2H-tungsten(IV) sulfide, freestanding sheet, thickness of 3 layers | r²SCAN+rVV10 | calculated smallest direct gap: 1.960 eV [experiment: WS2 (P63/mmc): smallest direct gap 1.97 eV (roughly, as the A exciton's energy, at an unstated temperature, by spectroscopic ellipsometry, on exfoliated multilayer flakes)]
ZnGeCSe (space group No. 160), (11-20) facet, 7.1 Å slab | PBE | calculated smallest direct gap: 0.862 eV
AlCl3 (space group C2/m), sheet, 5 layers | r²SCAN+rVV10 | calculated smallest direct gap: 5.918 eV
AgAlSSe (space group No. 9) | PBEsol | calculated smallest direct gap: 1.321 eV
wurtzite InN (space group P63mc), (10-10) surface, 6.2 Å film | HSE06 | calculated smallest direct gap: 1.341 eV [experiment: bulk InN (P63mc): band gap 0.7 eV (approximate)]
scandium aluminum oxide (ScAl3O6) (space group No. 164) | PBE | calculated smallest direct gap: 4.085 eV
vacancy-ordered double perovskite caesium hexachloroplumbate(IV) (space group No. 225), (111) facet, 12.5 Å slab | PBEsol | calculated smallest direct gap: 1.525 eV
InAlPAs (space group No. 160), (11-20) facet, 8.1 Å slab | HSE06 | calculated smallest direct gap: 2.356 eV
orthorhombic copper germanium selenide, (100) facet, 4.0 Å slab | PBE | calculated smallest direct gap: 0.613 eV [experiment: bulk Cu2GeSe3 (Imm2): band gap 0.78 eV]
CaCl2 (space group R-3m) | HSE06@PBE | calculated smallest direct gap: 6.885 eV [experiment: CaCl2 (Pnnm): band gap 10.5 eV (single crystal, XPS and quantum yield)]
titanium(IV) oxide(B) (space group No. 12) | HSEsol | calculated smallest direct gap: 4.563 eV [experiment: TiO2 (anatase, I41/amd): smallest direct gap 3.5 eV]
ordered W0.5Mo0.5Te2 (space group No. 8), freestanding sheet, thickness of 3 layers | rVV10 | calculated smallest direct gap: 0.889 eV
r-BN (space group R3m), sheet, 4 layers | PBE | calculated smallest direct gap: 4.234 eV [experiment: BN (hexagonal (h-BN), P63/mmc): smallest direct gap 6.4 eV (film, 300 K, photocurrent spectroscopy)]
BaCO3 (space group R3m), (11-20) surface, 8.1 Å film | PBE | calculated smallest direct gap: 3.875 eV
2H-SiC (space group P63mc), (10-10) surface, 8.0 Å film, hydrogen-capped | optB88-vdW | calculated smallest direct gap: 3.375 eV [experiment: bulk SiC (3C, F-43m): smallest direct gap 5.8 eV (X5v-X1c critical point transition, assigned with band calculation, reflectivity)]
sodium silver oxide (NaAgO) (space group No. 216), (110) facet, 3.9 Å slab | RPBE | calculated smallest direct gap: 1.233 eV